Computed values

crystal  symmetry  system  method  remark  net spin moment [μ_B/atom]  experimental value
AlCo$_3$  P4/mmm  -  HSE03  -  1.32  -
As$_2$CaCo$_2$  I4/mmm  -  PBEsol+SOC  -  0.24  -
F$_6$IrNa$_2$  P$\bar{3}$1m  at 15 GPa  HSE06  -  0.11  -
CoFe$_5$GeMn  P2/m  32% unlike-species pairs, P2/m ordering  PBEsol  -  1.87  -
Fe2P2O7  P21/c  -  HSE06  -  0.73  -
Cl$_4$MoOTl  C2  +1% [001] uniaxial strain  r2SCAN+rVV10  -  0.14  -
Fe$_2$Np  Fd$\bar{3}$m  -  r2SCAN-L  -  0.62  saturation moment per atom 0.867 μB (cubic Laves phase (MgCu2 type), magnetization)
B2 PuSb  -  -  PBEsol  -  2.74  PuSb (Fm-3m): saturation moment per atom 0.34 μB (single crystal, 5 K, SQUID magnetization)
Cr$_2$N$_4$TiV  Pmmm  at 4 GPa  r²SCAN  -  0.87  -
Cl$_{12}$ReTe$_2$  P$\bar{1}$  -  HSE06  -  0.20  -
Cl$_3$CoCs  P6$_3$/mmc  ε$_{biax}$ = +2.25% in the (0001) plane  PBEsol  -  0.60  -
fergusonite-type EuO$_4$Ta  -  -  r²SCAN  -  1.00  -
Ag$_2$Ca$_2$MnNi$_7$  Pm  -  optB86b-vdW  -  0.30  -
Ni$_2$Pt  P$\bar{3}$m1  cell parameters taken from CoNi$_2$  r²SCAN  -  0.53  -
CoFe$_2$Mn$_3$  P2/m  at 4 GPa  v2-sregTM  -  0.00  -
Rb2MnBr4  Fmmm  -  HSE06  -  0.00  -
O$_4$PV  Cmcm  -  MS1  -  0.33  -
AlLa$_2$MnSe$_6$  Fm$\bar{3}$m  -  r²SCAN  -  0.40  -
BaIrK$_2$O$_4$  I$\bar{4}$m2  ε$_{biax}$ = +2% in the (001) plane  HSE06  -  0.00  -
Cs$_2$F$_6$Ru  P$\bar{3}$m1  -  PBEsol  -  0.22  -
FeGa$_5$U  P4/mmm  +2% [110] uniaxial strain  r²SCAN  doubtful: the run may have ended in a false, metastable or unconverged electronic or spin state  0.16  -
BFe  Cmcm  +0.5% [010] uniaxial strain  LDA  -  0.54  unstrained BFe (beta-BFe type, Pnma): saturation moment per atom 0.55 μB (4 K, magnetometry)
Cs2ReF6  P-3m1  +0.75% biaxial strain in the (0001) plane  OFR2  -  0.33  -
Cu$_3$Fe$_2$Ge  P6$_3$/mmc  -  OFR2  -  0.88  -
Co$_8$Fe  I4/mmm  +2% [100] uniaxial strain  r²SCAN  -  1.90  -
Cr$_2$LaSi$_2$  I4/mmm  -  HSE06  not the ground state; doubtful  1.27  -
CoRu$_8$  I4/mmm  -  r²SCAN  -  0.96  -
FeGaNi$_2$  P4/mmm  at 7.5 GPa  rVV10  -  0.76  FeGaNi2 (orthorhombic martensite) at ambient pressure: saturation moment per atom 0.792 μB (5 K)
Ba$_3$CrO$_9$Ta$_2$  C2/m  -  r²SCAN  -  0.27  -
CrRaS$_2$  P4/nmm  (110)-layered antiferromagnetic order  HSE03  -  0.00  -
CoPt2Ni9  P-3m1  -1% biaxial strain in the (0001) plane  PBEsol  -  0.68  -
W3CoNi4  P4/mmm  -  PBEsol  -  0.29  -